orthorhombic HfSbTe (Immm, #71), (011) surface plane; r2SCAN+rVV10; surface energy 0.7 J/m²
LaCoSb2 (P4/nmm), (100) surface; DFT (r2SCAN); work function 3.7 eV
hexagonal YInO3 (P6_3cm, #185); hybrid DFT (HSE06); volume 14 Å³ per atom [observed: volume 13.86 Å³/atom (diffraction)]
rhombohedral Bi2Po3 (R-3m, #166), (0001) surface plane; r2SCAN+rVV10; surface energy 0.2 J/m²
tetragonal ThCo2Sn2 (P4/nmm, #129); DFT (r2SCAN); volume 20 Å³ per atom
orthorhombic Zr3RhO (Cmcm, #63); DFT (r2SCAN); calculated band gap 0.0 eV
monoclinic Li2SbF5 (Cm, #8); the RPA on formation and cohesion (on r2SCAN's orbitals); cohesive energy by the RPA 3.89 eV per atom; formation energy by the RPA -2.737 eV per atom
La4Pd3Sn4 (R3); PBEsol+DMFT at 600 K with a fixed double counting; magnetic ions' share of the states at the poorer edge of the gap by DMFT, taken as 0 if there is no gap or a wide band sets it 0.00 %
Tm2Ni3In5 (Cmc21); DFT (r2SCAN); bulk modulus 94 GPa
trigonal PdAu2 (P-3m1, #164); DFT (r2SCAN); bulk modulus 164 GPa
Cs2KMg2F7 (I4/mmm); hybrid DFT (HSE06); calculated least direct gap 8.84 eV
RbAl(SO4)2 (P-3); diffusion Monte Carlo on cohesion (with LDA's fixed nodes, against r2SCAN); correction by diffusion Monte Carlo to the cohesive energy -0.03 eV per atom